Simulation summary

According to PBEsol, CoCaLiH6 [F-43m] (under biaxial strain of +2% in the (110) plane) (remark: without LO-TO splitting) has a highest zone-center phonon of 1879 cm-1.

At the PET-OMat-S (machine-learned potential) level, Hg4CdSe4Te [Imm2] (remark: without LO-TO splitting) shows a highest zone-center phonon of 160 cm-1.

At the PET-OMAD-S (machine-learned potential) level, Sr2Cd4AlInSi2 [C2] (at 1 GPa) (remark: without LO-TO splitting) shows a highest zone-center phonon of 328 cm-1.

According to PBEsol, InB3N3As [R3m] (remark: without LO-TO splitting) has a highest zone-center phonon of 1226 cm-1.

According to PET-OMAD-S (machine-learned potential), Hf2V2C3N [Pmmm] (remark: without LO-TO splitting) has a highest zone-center phonon of 801 cm-1.

At the r2SCAN level, AlZnAgSc [F-43m] (with the lattice vectors of ScCuZnAl) (remark: without LO-TO splitting) shows a highest zone-center phonon of 292 cm-1.

At the r2SCAN level, Sr2Fe2OSe2F2 [I4/mmm] (at 12 GPa) (remark: without LO-TO splitting) shows a highest zone-center phonon of 538 cm-1.

According to rVV10, alpha-tin monoxide [P4/nmm] (-2% axial strain in the [110] direction) (remark: without LO-TO splitting) has a highest zone-center phonon of 462 cm-1.

At the MACE-MPA-0 (machine-learned potential) level, Zn3Si5 [R-3m] (remark: without LO-TO splitting) shows a highest zone-center phonon of 279 cm-1.

According to PBEsol, In2SbBi [I-42d] (remark: without LO-TO splitting) has a highest zone-center phonon of 169 cm-1.

According to PET-OMAD-S (machine-learned potential), IrCr [Pmma] (remark: without LO-TO splitting) has a highest zone-center phonon of 290 cm-1.

According to SevenNet-0 (machine-learned potential), niobium nitride [Pm-3m] (remark: without LO-TO splitting) has a highest zone-center phonon of 250 cm-1.

According to WC, In2CuPSe2 [I-4m2] (at 8 GPa) (remark: without LO-TO splitting) has a highest zone-center phonon of 353 cm-1.

At the PBEsol level, InPd5 [P4/mmm] (remark: without LO-TO splitting) shows a highest zone-center phonon of 198 cm-1.

According to rVV10, ZnN6 [P2_1/c] (under biaxial strain of +2% in the (001) plane) (remark: without LO-TO splitting) has a highest zone-center phonon of 2168 cm-1.

According to PBEsol, ZnCdTe2 [P-4m2] (remark: without LO-TO splitting) has a highest zone-center phonon of 182 cm-1.

At the PBEsol level, zinc telluride (+1.6% axial strain in the [111] direction) (remark: without LO-TO splitting) shows a highest zone-center phonon of 181 cm-1. Experiment gives unstrained ZnTe (F-43m) a highest zone-centre phonon of 176.8 cm⁻¹ (inelastic neutron scattering at room temperature).

At the PBEsol level, chalcopyrite MgSiAs2 [I-42d] (at 2 GPa) (remark: without LO-TO splitting) shows a highest zone-center phonon of 403 cm-1.

According to PBEsol, Cu2ZnSnS4 [I-42m] (remark: without LO-TO splitting) has a highest zone-center phonon of 343 cm-1. Experiment gives Cu2ZnSnS4 (I-4) a highest zone-centre phonon of 352 cm⁻¹ (single crystal, polarised Raman scattering).

At the r2SCAN level, Sn3Co6NbZr2 [Immm] (remark: without LO-TO splitting) shows a highest zone-center phonon of 238 cm-1.

At the PBEsol level, Zn4Co3Rh [P4/mmm] (remark: without LO-TO splitting) shows a highest zone-center phonon of 283 cm-1.

At the r2SCAN level, Ga3Nb [I4/mmm] (remark: without LO-TO splitting) shows a highest zone-center phonon of 249 cm-1.

At the PET-OMat-S (machine-learned potential) level, NbW2VSi8 [P4/mmm] (remark: without LO-TO splitting) shows a highest zone-center phonon of 405 cm-1.

According to PBEsol, Zr4Hf [I4/m] (remark: without LO-TO splitting) has a highest zone-center phonon of 165 cm-1.